DFT results

We ran GGA-PBE on monoclinic NbZrHfTe₆ (Cm) and found that its calculated bandgap energy is 0.0 eV. We ran PBE0@PBE on the orthorhombic LaSO(110) surface (Cmce) (5.4 Å film) and found that its valence band maximum below the vacuum level is 5.1 eV. When the PbCl2-type barium chloride(010) surface (9.4 Å film) is calculated with HSE06@PBE, the calculated minimum vertical band gap is 6.353 eV. We ran GGA-PBEsol on the (110) surface of Ni (Fm-3m) (11.0 Å film) and found that its magnetic moment is 0.6 μB/atom. When the neutral V_{C} defect (next to 3 Hf and 3 Ta) in trigonal NbTaHfC₃ (P3m1) (24-atom cell) is calculated with GGA-PBEsol, the density of states N(E) averaged over approximately E_F ± 0.4 eV is 0.314 states/eV per atom. When the rhombohedral In₂AsSb(11-20) surface (R3m) (11.2 Å film) is calculated with GGA-PBEsol, the specific surface energy is 0.4 J m-2. When the In_{Sn} defect in chalcopyrite-type zinc tin antimonide (1 in 8) is calculated with optB88-vdW, the calculated E_LUMO − E_HOMO is 0.000 eV. When Rb2Se3 (Cmc21) is calculated with GGA-PBEsol, the a-axis length is 7.599 Å, the lattice constant b is 10.98 Å, the lattice constant c is 7.718 Å, the calculated density is 4.206 g/cm^3, the mean nearest-neighbour distance is 2.804 Å and the mean separation ⟨d⟩ between rubidium and its 7 closest neighbors is 3.483 Å. In experiments on Rb2Se3 (Cmc21), a = 7.856, b = 10.858, c = 7.977 Å (crystal structure determination, on the paper's own axes).